DFT results

r²SCAN predicts that triclinic B2Mg2O5 has a volumetric mass density of 2.92 g/cm³, an energy above the convex hull of competing phases of -17 meV/atom and a cohesive energy of the solid of 6.18 eV per atom. Experiment gives B2Mg2O5 (P-1) a density of 2.92 g/cm³ (triclinic). r²SCAN predicts that delafossite AgInO2 [R-3m] has an average volume per atom of 14.8 Å³ per atom. Experimentally, it has a volume of 14.63 Å³/atom (diffraction). the RPA on formation and cohesion (on r²SCAN's orbitals) predicts that FeGa3Mn2 [P4/mmm, No. 123] has an atomisation energy per atom within the random phase approximation (RPA) of 3.08 eV per atom. r²SCAN gives O15Pd2V8 [C2/c, No. 15] a magnetization M of 0.72 μB/atom. r²SCAN gives the (21-31) surface of Mg2In [P-62m] a surface energy per unit area of 0.70 J/m^2. r²SCAN+rVV10 gives ordered Mg0.5Cd0.5Se0.5S0.5 [P3m1, No. 156] a bulk elastic modulus of 56 GPa. r²SCAN predicts that the (331) pyrochlore Ge2In2O7 surface (remark: may be polar) has a surface energy per unit area of 1.52 J/m^2. r²SCAN+rVV10 predicts that hexagonal GeSb2Te4 has a volumetric mass density of 6.33 g/cm³ and a cohesive energy of the solid of 2.91 eV per atom. Measurements on it find a density of 6.467 g/cm³ (stable, layered, calculated from lattice parameters). r²SCAN gives ordered In1.5Ga0.5O3 [Ia-3, No. 206] a magnetization M of 0.00 μB/atom. r²SCAN gives HfFe3Co8Ga4 [R-3m] a shear modulus of elasticity of 94 GPa and a Young's modulus of elasticity of 242 GPa. r²SCAN gives Al2MnNi [P4/mmm, No. 123] a magnetization M of 0.71 μB/atom. Measurements on Ni0.5Mn0.5Al (alloy, Pm-3m) find a saturation moment per atom of 0.385 μB (4 K, vibrating sample magnetometry). GGA-PBEsol gives B3Cr5 [I4/mcm, No. 140] a shear modulus of elasticity of 212 GPa and a Young's modulus of elasticity of 519 GPa. r²SCAN+rVV10 gives sulvanite Cu3VS4 [P-43m] a volumetric mass density of 4.04 g/cm³, an energy above the convex hull of competing phases of -98 meV/atom and a cohesive energy of the solid of 4.40 eV per atom. Experiment gives it a density of 3.86 g/cm³ (sulvanite). PBEsol+DMFT at 600 K gives N6Nb5 [P63/mcm, No. 193] a magnetic-ion character at the poorer band edge in DMFT, set to 0 if gapless or if a wide band determines the gap of 0.00 %. HSE predicts that K2Te [Fm-3m, No. 225] has a calculated smallest valence-to-conduction band separation at the same k-point of 3.05 eV. r²SCAN+rVV10 gives Bi2In2Sn [P-1, No. 2] a magnetization M of 0.00 μB/atom. r²SCAN predicts that CoFe4 [I4/m, No. 87] has an average volume per atom of 11.5 Å³ per atom. r²SCAN predicts that ErNiRu [Imma, No. 74] has an average volume per atom of 16.0 Å³ per atom. r²SCAN gives GeIr2Y2 [C2/c, No. 15] a magnetization M of 0.00 μB/atom. r²SCAN predicts that K2NiF4-type Ba2O4Ru has a calculated bandgap energy of 0.00 eV. derived from G₀W₀@HSE06 predicts that BeCd3Te4 [P-43m, No. 215] has a G₀W₀ quasiparticle gap opening relative to HSE06 of 0.43 eV. r²SCAN predicts that the (001) As3Ge3Rb surface [Pnma, No. 62] has a valence band maximum below the vacuum level of 3.00 eV. HSE predicts that ordered In0.2Al0.8Sb [I-4, No. 82] has a calculated smallest valence-to-conduction band separation at the same k-point of 1.92 eV. r²SCAN+U predicts that Cs2F5V [Pnma, No. 62] has a heat of formation of -3.20 eV per atom. r²SCAN+rVV10 gives the (10-1) Sc3SiTe2 surface [C2/m, No. 12] a vacuum work function of 3.71 eV. the RPA on formation and cohesion (on r²SCAN's orbitals) gives Ti6PdHg [Pm-3] (remark: from hcp Ti) a compound formation energy from RPA total energies of -0.21 eV per atom. r²SCAN+U gives the (10-14) MnO3Ti-II surface a surface energy per unit area of 1.28 J/m^2. r²SCAN gives Ba3CrO6 [Cmc21, No. 36] a volumetric mass density of 4.61 g/cm³, an energy above the convex hull of competing phases of 18 meV/atom and a cohesive energy of the solid of 5.30 eV per atom. r²SCAN predicts that AlCuS4Zn2 [I-42m, No. 121] has a calculated bandgap energy of 2.19 eV. G0W0 with the Bethe-Salpeter equation (from r²SCAN) gives Mo3O8Zn2 [P63mc, No. 186] a calculated optical energy gap from BSE on top of G0W0 of 1.97 eV, a lowest zero-momentum exciton energy EX (G0W0/BSE) of 2.00 eV and a calculated binding energy of the exciton associated with the optical gap of 0.93 eV. In experiments on it, the band gap is 1.55 eV (single crystal, photoelectrochemical photocurrent spectrum). r²SCAN gives the (10-11) Al3NiZr2 surface [R-3m, No. 166] a surface energy per unit area of 1.88 J/m^2. r²SCAN+rVV10 predicts that Cs2Te [Fm-3m] has an average volume per atom of 58.0 Å³ per atom.